Computed values

Crystal, Space group, Case, Functional, Remark, Result, measured
Fe13Si2, P-1, -, DFT (r2SCAN), -, formation energy E_f of the most favorable swap defect between two different elements -0.21 eV, -
Ca-Zn-Al compound CaZn₂Al₂, No. 139, (110) face, DFT (r2SCAN), -, surface energy 1.1 J/m2, -
Ca-Zr-Bi compound CaZrBi, No. 139, (001) face, r²SCAN+rVV10, -, work function φ 2.4 eV, -
Ag₃AsS₄, No. 31, -, hybrid DFT (HSE06), -, calculated minimum direct band gap 1.57 eV; calculated band-gap energy (incl. SOC) 1.56 eV, -
Ba-Au-Zn compound BaAu₂Zn₃, No. 12, -, DFT (r2SCAN), -, calculated energy band gap 0.0 eV, -
LiTi2Ir3, P4/mmm, -, DFT (r2SCAN), -, enthalpy of formation -0.8 eV per atom, -
AgHg2GaS4, I-42m, interstitial Cl, "the study of a defect (r²SCAN, against HSE06's band edges)", -, "energy of formation of the defect with the Fermi energy at the gap centre, in the growth limit that favours it 1.22 eV; interstitial E_f at E_F = E_g/2 (elemental chemical potential) 0.02 eV", -
SmPt2Cu3, P6/mmm, (20-21) surface, DFT (r2SCAN), -, surface energy 1.6 J/m2, -
Mn-Pt compound Mn₃Pt₇, No. 12, species: O2, DFT (r2SCAN), -, exothermicity of the O₂ uptake reaction 5.38 eV per molecule; relative mass taken up as O₂ in the first step 0.9 %, -
trirutile-type Li₂GeF₆, -, -, r²SCAN+rVV10, -, enthalpy of formation -3.0 eV per atom, -
tantalum selenide (Ta₂Se), No. 129, -, r²SCAN+D4, -, modulus of rigidity 43 GPa; Young's modulus (Y) 110 GPa, -
Mo-Pd compound MoPd₄, No. 166, C interstitial defect (Cᵢ), DFT (r2SCAN), -, binding energy for single-C insertion -0.52 eV; volume change on inserting one C atom 8.1 Å³; Δμ_tot of the cell upon incorporation of a single C atom 0.00 Bohr magnetons, -
silver tin telluride (Ag₂SnTe₃), No. 9, -, DFT (r2SCAN), -, calculated density 5.91 g/cm^3; E_hull (compound itself excluded from the hull) -3 meV per atom; atomisation energy per atom 2.80 eV per atom, -
lanthanum aluminum germanide (La₂AlGe), No. 38, (001) face, RPBE, -, ΔE_ads of undissociated CO₂ at the RPBE level -1.77 eV, -
Sc-Ti-Pt compound Sc₂TiPt₃, No. 123, (213) face, DFT (r2SCAN), -, work function φ 3.6 eV, -
Ni2CrTe3, P63/mmc, -, r²SCAN+rVV10, -, net magnetic moment μ 0.0 μB/atom, -
yttrium niobium silicide (YNbSi), No. 129, (001) face, r²SCAN+rVV10, -, work function φ 2.5 eV, -
MoSBr, No. 216, -, hybrid DFT (HSE06), -, calculated minimum direct band gap 1.80 eV; calculated band-gap energy (incl. SOC) 1.72 eV, -
Ta-Nb-W compound Ta₈Nb₃W₂, No. 2, (2̄11) face, DFT (r2SCAN), -, surface energy 2.6 J/m2, -
Ga₂GeTe, No. 122, -, rev-vdW-DF2, -, net magnetic moment μ 0.0 μB/atom, -
CaNb3O6, Immm, -, DFT (r2SCAN), -, formation energy of a surface O vacancy 5.96 eV, -
melilite-type Sr₂ZnSi₂O₇ (102), -, -, DFT (r2SCAN), -, surface energy 1.1 J/m2, -
iron cobalt germanide (Fe₂CoGe), No. 59, (001) face, DFT (r2SCAN), -, surface energy 1.3 J/m2, -
LiCaAlF6, P-31c, -, "r²SCAN, at 300 K with vibrations", -, equilibrium volume at 300 K (r2SCAN + phonons) 11.76 Å^3/atom, volume = 11.63 Å³/atom (diffraction)
Ca2(Se2O5)(SeO3), P-1, -, hybrid DFT (HSE06), -, calculated minimum direct band gap 4.88 eV, -
Y-Pd-Sn compound Y₂Pd₆Sn, No. 164, -, r²SCAN+rVV10, -, enthalpy of formation -0.8 eV per atom, -
ScTi, Pbcm, -, "a learned potential, on slabs that it relaxed and DFT didn't", -, "area-weighted surface energy of the Wulff shape (MLIP-relaxed slabs, no DFT relaxation) 1.602 J/m2; Wulff area fraction of the main facet family from slabs relaxed with a machine-learning potential but not with DFT 32 %; Wulff shape flatness (MLIP-relaxed slabs, no DFT relaxation) 1.36; equilibrium crystal shape (ECS) elongation from MLFF-relaxed slabs without DFT relaxation 1.02; sphericity of the equilibrium crystal shape from slabs relaxed with a machine-learning potential rather than DFT 0.93", -
yttrium zirconium nitride (YZr₅N₆), No. 12, -, DFT (r2SCAN), -, enthalpy of formation -1.9 eV per atom, -
8H-SiC, P63mc, interstitial Cu, a hydrogen-like model (on r²SCAN's band mass), a hydrogen-like estimate, "position of the defect's donor level below E_CBM 0.05 eV; deepest defect energy level (above the VBM or below the CBM, whichever is closer) 0.05 eV", -
Ho-Mn-Co compound Ho₂Mn₂Co₁₅, No. 166, -, DFT (r2SCAN), 4f moments left out, largest atomic magnetic moment 3.47 Bohr magnetons; volume magnetization μ_0M 1.51 T; absolute value of the spin polarization at E_F 47 %; energy of the lowest non-ferromagnetic order relative to the ferromagnetic state 112 meV per magnetic atom, -
Mn-Al compound MnAl₃, No. 139, -, DFT (r2SCAN), -, atomic volume 14 Å^3/atom, -
scandium selenide (ScSe₂), No. 12, -, QSGW, -, calculated energy band gap 1.7 eV, -